First-principles data

## Ba3HfPb2O9 (P4/mmm)
SevenNet-l3i5 (machine-learned potential) results
remark: without LO-TO splitting
highest Γ-point phonon frequency: 658 cm-1

## SnSSe, two-dimensional (2D) nanosheet
WC results
electron affinity χ: 5.29 eV

## ordered Hf₀.₅Zr₀.₅N (P4/mmm), +1.6% biaxial strain in the (001) plane
PET-MAD-S 1.6 (machine-learned potential) results
energy relative to the unstrained structure: 9.921 meV/atom
average in-plane normal stress (+ tensile, − compressive): 8.015 GPa

## zinc-blende InAs (F4̄3m), +1% biaxial strain in the (110) plane
AM05 results
remark: without LO-TO splitting
highest Γ-point phonon frequency: 208 cm-1
observed: unstrained InAs (F-43m): highest zone-centre phonon = 216.3 cm⁻¹ (Raman line scan)